BaGd2PtO5 (P4/mbm): theory against experiment

### Lattice constant a
| source | value | notes |
|---|---|---|
| expt. | 6.633 Å | diffraction |
| PBE+U | 6.683 Å | calculated |

### Volume
| source | value | notes |
|---|---|---|
| expt. | 14.40 Å³/atom | diffraction |
| PBE+U | 14.78 Å³/atom | calculated |
| PBE | 14.7 Å³/atom | calculated |
| r2SCAN | 14.4 Å³/atom | calculated |

### Lattice constant c
| source | value | notes |
|---|---|---|
| expt. | 5.89 Å | diffraction |
| PBE+U | 5.956 Å | calculated |